Within Boltzmann equation in PET-MAD, on a structure that the potential relaxed and DFT didn't, Mg3Sb2 (magnesium antimonide) (space group No. 137) (temperature: 300) is found to have a share of the lattice thermal conductivity that is tunnelling between modes at 300 K by the Boltzmann equation in a learned potential of 2.85 %, a share of the heat-carrying phonons' scattering that is by four-phonon collisions at 300 K by the Boltzmann equation in a learned potential of 10.4 %, a free path beyond which half of the heat is carried at 300 K by the Boltzmann equation in a learned potential of 59.0 nm, a lattice thermal conductivity along a at 300 K by the Boltzmann equation in a learned potential of 5.27 W/(m K), a lattice thermal conductivity along b at 300 K by the Boltzmann equation in a learned potential of 5.27 W/(m K) and a lattice thermal conductivity along c at 300 K by the Boltzmann equation in a learned potential of 2.99 W/(m K). As measured, Mg3Sb2 (P-3m1) has a thermal conductivity of 1.55 W/(m K) (single crystal, in the basal plane, steady state below 300 K) and a thermal conductivity of 1.4 W/(m K) (300 K, lattice part, p-type, approximate).